Calculations on ZnS [P6₃mc] (initially P63mc) with vdW-DF-cx yield an atomic volume of 19.4 Å^3/atom. Experimentally, it has a volume of 19.78 Å³/atom (16-layer polytype, diffraction).